Simulation summary

When ZnSr₂BaTe₄ (P2/m) is calculated with B1WC, the calculated bandgap is 1.25 eV. When SnPt₆Co (P4/mmm) is calculated with PBEsol, the calculated bandgap is 0.00 eV. We ran HSE06 on platinous sulfide (P4₂/m) (biaxial ε_∥ = +1%, (100) plane) and found that its calculated bandgap is 1.15 eV. Experimentally, unstrained PtS (tetragonal, B17, P42/mmc) has an optical gap of 0.8 eV (polycrystal). When In₃Ti₂Hf₃ (Immm) (+1.2% shear deformation between [001] and [100]) is calculated with optB88-vdW, the calculated bandgap is 0.00 eV. We ran HSE06 on NiPtCu12 (P-1) and found that its calculated bandgap is 0.00 eV. When Ga₄NP₂As (P3m1) (ordered P3m1 structure with 40% unlike-atom pairs) is calculated with HSE06, the calculated bandgap is 0.00 eV. We ran HSE06 on Ti₂HfN₂ (Immm) and found that its calculated bandgap is 0.00 eV. We ran DD-r2SCANH on C₁₀H₄N₂S₂ (P2₁/c) (biaxial ε_∥ = +3%, (010) plane) and found that its calculated bandgap is 3.86 eV. When PdCoIr₂Si₂ (P3m1) (biaxial ε_∥ = -3%, (0001) plane) is calculated with optB88-vdW, the calculated bandgap is 0.00 eV. When NiAs-type magnesium telluride (under uniaxial strain of +0.5% in the [1-100] direction) is calculated with HLE17, the calculated bandgap is 1.49 eV. When unstrained MgTe (F-43m) is measured, the band gap is 3.67 eV (2 K). When Bi₂Ge₃S₃Te₃ (R3m) is calculated with HSE06, the calculated bandgap is 0.00 eV. When Ta2Sn3S6Se4 (P3m1) (at 1 GPa) is calculated with HSE06, the calculated bandgap is 0.00 eV. We ran vdW-DF3-opt1 on SrRu2GeAs (Fmm2) (Fmm2 order) and found that its calculated bandgap is 0.00 eV. When Ir₂Ti₄Si₃Ge (Imma) is calculated with r2SCAN+SOC, the calculated bandgap is 0.00 eV. When MnHgSeTe (P3m1) is calculated with PBEsol+DMFT, the calculated bandgap is 0.33 eV. We ran HSE06 on Cu₄Ni₃Co (I4/mmm) (P = 15 GPa) and found that its calculated bandgap is 0.00 eV. When NiNbSi₃ (Cmmm) is calculated with HSE06, the calculated bandgap is 0.00 eV. When AlB5N6 (P3m1) (-3.6% biaxial strain in the (10-10) plane) is calculated with GW (G₀W₀@PBE), the calculated bandgap is 4.93 eV. When trirutile zinc tantalate (+1.5% biaxial strain parallel to (100), zero out-of-plane strain) is calculated with HSE06, the calculated bandgap is 4.30 eV. In the lab, unstrained ZnTa2O6 (Pbcn) shows a band gap of 4.36 eV. We ran HSE06+D3(BJ) on CBr₄N₂S₃ (Pna2₁) (P = 3 GPa) and found that its calculated bandgap is 2.12 eV. We ran rVV10 on C₆H₁₄N₂ (P2₁/c) (biaxial ε_∥ = +0.75%, (001) plane) and found that its calculated bandgap is 4.25 eV. When Al₄Ga₃Ba₂Ge (P-4m2) (biaxial ε_∥ = +3%, (001) plane) is calculated with HSE03, the calculated bandgap is 0.00 eV. We ran r²SCAN on Sc3AlN4 (C2/m) and found that its calculated bandgap is 0.70 eV. We ran r2SCAN-L on Zn₂Pt₃Hf (P4/mmm) (fixed VPt₃Zn₂ cell) and found that its calculated bandgap is 0.00 eV. We ran HSE06 on Zn₃MgTe₄ (P-4m2) and found that its calculated bandgap is 2.45 eV. Experiment gives Zn3MgTe4 (alloy, F-43m) a band gap of 2.4 eV (UV-vis-NIR transmittance). When Bi₂Ti₃HfP₂ (P3m1) is calculated with r²SCAN, the calculated bandgap is 0.00 eV. We ran AM05 on Cr₅Ti₃ (Im-3m) and found that its calculated bandgap is 0.00 eV. We ran r²SCAN on CuPdHf (I4mm) (biaxial ε_∥ = -0.5%, (110) plane) and found that its calculated bandgap is 0.00 eV. We ran B3PW91 on GeI₃F (Pnma) (P = 4.5 GPa) and found that its calculated bandgap is 3.06 eV. We ran PBEsol on Sc2Ti2Ir3 (R-3m) (-1.5% uniaxial strain along [1-100]) and found that its calculated bandgap is 0.00 eV. When Cu₃Pt₂Ir (Pmmm) is calculated with HSE06, the calculated bandgap is 0.00 eV. When Zn₅HgS₅Se (P3m1) (under uniaxial strain of -2.4% in the [0001] direction) is calculated with M11, the calculated bandgap is 6.77 eV.